DFT results

1. hexagonal CdS: PBE elastic constant C33 86.72 GPa, elastic constant C44 14.87 GPa, Poisson's ratio (Hill average) 0.356, longitudinal speed of sound in a polycrystal 4.090 km/s, transverse speed of sound in a polycrystal 1.935 km/s, elastic Debye temperature 218.5 K [observed: C33 = 93.6 GPa (hexagonal, single crystal, constant electric field), C44 = 14.7 GPa (hexagonal, single crystal, 293 K, ultrasonic), Poisson's ratio = 0.38, longitudinal speed of sound = 4.5 km/s (single crystal, 300 K, piezoelectrically active mode), transverse speed of sound = 1.84 km/s (wurtzite), Debye temperature = 215 K (hexagonal)]
2. Sb2SeTe2, 2D form: PBEsol hole mass (harmonic mean over directions) 0.538 m_e
3. Rb2TaNbO6 [Fm-3m]: LDA volume 12.8 Å³ per atom
4. Sr2CaTeO6 [#12]: PBEsol volume 13.8 Å³ per atom [observed: Sr2CaTeO6 (P21/c): volume = 13.91 Å³/atom (diffraction)]
5. GeSe, 2D form, isotropic in-plane strain of +1%: r2SCAN electron affinity 3.29 eV
6. 6H-SiC, +1% (0001) biaxial strain: GFN1-xTB (tight binding) calculated smallest direct gap 2.964 eV [observed: unstrained SiC (cubic, F-43m): smallest direct gap = 6.0 eV (300 K)]
7. Sn3Si [#115]: PET-OMAD-S (machine-learned potential) formation energy 0.10 eV per atom
8. wurtzite GaN [#186], +1% (0001) biaxial strain: GW (G0W0@PBE) calculated band gap 2.97 eV [observed: unstrained GaN (2H, P63mc): band gap = 3.39 eV (300 K)]
9. Nb2Co3Ge [P63/mmc]: PBE formation energy -0.31 eV per atom
10. ScGa3O6 [Cm], +1% biaxial strain in the (001) plane: PBEsol mean electron effective mass 0.28 electron masses
11. NbWSe3Te [P3m1], +2% biaxial strain in the (0001) plane: RPBE density of states within about 0.2 eV of the Fermi level 0.514 states/eV per atom
12. Ga5Al2SbAs6 [#160], under 4 GPa: PBEsol volume 22.4 Å³ per atom
13. Cd2Zn3S5 [R3m]: PBEsol mean electron effective mass 0.15 electron masses
14. Pb2TiSnO6 [#38], [001], [010] shear strain component = +4.5%: PBE mean electron effective mass 0.43 electron masses
15. WNbAlN3 [#189]: PBEsol density of states within about 0.4 eV of the Fermi level 0.284 states/eV per atom
16. SnGeSi6O16 [C2], -2% biaxial strain in the (010) plane: PBEsol longest distance from O to its first shell of neighbours 1.768 Å, strain normal to the (010) plane 0.311 %